Calculated properties

According to HSEsol, KMgAsO4 [I-4] has a V/N of 17.3 A^3/atom.

According to DFT (r2SCAN), tetragonal intermetallic Ni3Ga [I4/mmm, No. 139] has a V/N of 11.1 A^3/atom.

At the MACE-MPA-0 (machine-learned potential) level, rhombohedral GaAlO3 (gallium aluminum oxide) [R3m, No. 160] shows a V/N of 9.8 A^3/atom.

According to rVV10, monoclinic C6H3Cl3 [C2/c, No. 15] (-2.4% biaxial strain parallel to (001)) has a V/N of 13.8 A^3/atom.

According to LAK, wolframite indium orthoniobate (uniaxial strain ε = +1.5% along [010]) has a V/N of 12.7 A^3/atom. When unstrained InNbO4 (P2/c) is measured, the volume is 11.96 Å³/atom (diffraction).

At the DFT (r2SCAN) level, orthorhombic La3FeO6 (lanthanum iron oxide) [Cmc2_1, No. 36] shows a V/N of 15.8 A^3/atom.

At the PET-OMat-S (machine-learned potential) level, tetragonal intermetallic MgMnCu4Zn2 [P4/mmm, No. 123] (-1.5% biaxial strain parallel to (100)) shows a V/N of 13.2 A^3/atom.

At the DFT (r2SCAN) level, hexagonal titanium monosulphide [P-6m2, No. 187] shows a V/N of 14.9 A^3/atom. In experiments on TiS (R-3m), the volume is 14.86 Å³/atom (diffraction).

At the DFT (PBEsol) level, orthorhombic intermetallic VW3 [Immm, No. 71] shows a V/N of 15.0 A^3/atom.

At the DFT (PBEsol) level, orthorhombic intermetallic CoPdNi [Imm2, No. 44] shows a V/N of 11.9 A^3/atom.

According to DFT (PBEsol), tetragonal SrCu4Sb4 (strontium copper antimonide) [I4/m, No. 87] has a V/N of 21.5 A^3/atom.

According to MACE-MPA-0 (machine-learned potential), rhombohedral Rb2KCu3As2 (rubidium potassium copper arsenide) [R-3m, No. 166] has a V/N of 27.5 A^3/atom.